Simulation summary

[r2SCAN] Nb3Sn (niobium stannide) (space group P4_2/n): V/N = 19.5 Å^3/atom; vs measured: Nb3Sn (Pm-3n): volume = 18.33 Å³/atom (diffraction)
[r²SCAN+U] schafarzikite-type CoSb2O4: V/N = 15.5 Å^3/atom